## Ir2Mo4N3 in P63/mmc
r2SCAN results
volume: 12 Å³ per atom

## Na3SbTe3 in P213
HSE06 results
calculated band gap: 2.1 eV

## LiCuMgSiS4 in P21
HSE06 results
calculated least direct gap: 3.61 eV

## Tl2SnTe5 in I4/mcm
r2SCAN+rVV10 results
volume: 33 Å³ per atom

## FeGe16Si6O44(PO4) in C2
HSEsol results
remark: the magnetic order is undecided
largest atomic moment: 3.83 μB
magnetisation: 0.06 T

## Sm3Y2Pt2Pb in I-42m
r2SCAN results
remark: 4f levels left out
calculated band gap: 0.0 eV

## Nb5Ge3 in I4/mcm, face: (0 0 1)
r2SCAN results
mean surface energy of the equilibrium shape: 2.10 J/m²
share of the equilibrium shape on its main form of face: 30 %
flatness of the equilibrium shape: 1.18
elongation of the equilibrium shape: 1
sphericity of the equilibrium shape: 0.97
formation energy of a 5 nm particle: -0.274 eV per atom

## CeMgSc4Nb6O24 in P-1, element: O
r2SCAN results
energy of a vacancy of O in a face: 4.33 eV

## ScCuSb in P63mc
PBEsol results
density: 6.49 g/cm³
energy above competing phases: 52 meV/atom
states at Fermi level: 0.32 per eV per atom

## RbY4TaO9 in P21/m
r2SCAN+rVV10 results
density: 5.94 g/cm³
energy above competing phases: 38 meV/atom
cohesive energy: 7.03 eV/atom

## Pb3Ge2O10 in C2/m
HSE06 results
calculated least direct gap: 1.09 eV

## YAl7N8 in Pmc21, beryllium replacing aluminum (Be_Al)
the study of a defect (r2SCAN, against HSE06's band edges) results
dopant's formation energy in mid-gap: 1.03 eV

## Ba7Ta8O24 in I4/mmm, neutral oxygen vacancy defect (v_O)
r2SCAN results
change of the net moment by a vacancy: 0.00 μB

## Ho2Te4O11 in C2/c
r2SCAN results
volume: 14 Å³ per atom
measured: volume 14.39 Å³/atom (diffraction)

## Ti4N3 in I4132
r2SCAN results
shear modulus: 127 GPa
Young's modulus: 322 GPa

## NiSeS in Pmn21
r2SCAN+rVV10 results
energy of formation: -0.4 eV per atom

## Mg2GaPN4 in Pmn21
HSE06 results
calculated band gap: 4.1 eV

## AgMg15O16 in I4/mmm
r2SCAN results
remark: the magnetic order is undecided
largest atomic moment: 0.46 μB
magnetisation: 0.04 T
lead of parallel spins over the best other order: -1 meV per magnetic atom

## ReAg63Al8(110) surface in I4/mmm, slab: large
r2SCAN results
adsorption energy of H2O by r2SCAN: -0.31 eV
adsorption energy of NH3 by r2SCAN: -0.51 eV
adsorption energy of H2O less that of NH3 by r2SCAN: 0.20 eV

## Zr3Pt2CuInSn2(031) surface in Imm2
r2SCAN results
surface energy: 1.7 J/m²

## ordered InAs0.5P0.5 in I-42d
r2SCAN results
shear modulus: 32 GPa
Young's modulus: 81 GPa

## Rb2HgH4(10-1) surface in P21/m
r2SCAN results
ionization potential: 4.2 eV

## Zn17Ti15N32 in P1
r2SCAN results
bulk modulus: 167 GPa

## SrSi7N10 in Pc
HSE06 results
calculated band gap: 5.3 eV